PBE predicts that a (110)-oriented CsRbSnBr6 surface (F-43m, cubic) (slab thickness = 7.9 Å) has an E_vac − E_CBM of 4.91 eV.

r2SCAN predicts that a (100)-oriented Ag2GeO3 surface (Pmmn, orthorhombic) (slab thickness = 9.1 Å) has an E_vac − E_CBM of 5.33 eV.

PBE predicts that a (11-20)-oriented InGaSe3 surface (R3c, rhombohedral) (slab thickness = 13.6 Å) has an E_vac − E_CBM of 5.25 eV.

PBE gives a (11-20)-oriented TlVC2 surface (R3m, rhombohedral) (slab thickness = 3.5 Å) an E_vac − E_CBM of 3.80 eV.

PBEsol gives a (100)-oriented ordered Zr0.5Hf0.5O2 surface (I-4m2, tetragonal) (slab thickness = 6.0 Å) an E_vac − E_CBM of 2.94 eV.

rev-vdW-DF2 predicts that an atomically thin sheet of ordered W0.5Mo0.5O3 (Pm, monoclinic) (N = 2 layers) (remark: doubtful) has an E_vac − E_CBM of 7.21 eV.

LDA predicts that a (11-20)-oriented YAlN2 surface (R3m, rhombohedral) (slab thickness = 3.4 Å) has an E_vac − E_CBM of 2.22 eV.

SCAN predicts that the (11-20) surface of Zn5Se4Te (R3m) (6.0 Å film) has an E_vac − E_CBM of 3.63 eV.

r2SCAN+D3(BJ) gives a sheet of HfTiS2Se2 (P2/m) (2 layers) an E_vac − E_CBM of 5.53 eV.

r2SCAN predicts that an atomically thin sheet of P has an E_vac − E_CBM of 4.24 eV.

PW91 gives a (11-20)-oriented CdInAlO4 surface (R3m, rhombohedral) (slab thickness = 6.7 Å) an E_vac − E_CBM of 4.81 eV.

HSE06 gives the (001) surface of rock-salt SnSe (Fm-3m) (9.0 Å film) an E_vac − E_CBM of 3.66 eV. In experiments on SnSe (orthorhombic (GeS-type, Pnma)), the electron affinity is 4.03 eV ((100) face, photoemission plus optical absorption).

revPBE+D3(BJ) predicts that a (010)-oriented CuInSSe surface (Cc, monoclinic) (slab thickness = 4.0 Å) has an E_vac − E_CBM of 3.65 eV.

SCAN predicts that a (11-20)-oriented ordered Sc0.75Al0.25N surface (R-3m, rhombohedral) (slab thickness = 4.7 Å) has an E_vac − E_CBM of 3.26 eV.

HSE06@PBE predicts that a (010)-oriented ordered Sn0.5Ge0.5O2 surface (Cmmm, orthorhombic) (slab thickness = 13.1 Å) has an E_vac − E_CBM of 6.28 eV.

r2SCAN gives a (100)-oriented monoclinic Ga2O3 surface (slab thickness = 17.9 Å) an E_vac − E_CBM of 4.44 eV. Measurements on it find an electron affinity of 4 eV (single crystal, (100) face, photoemission spectroscopy).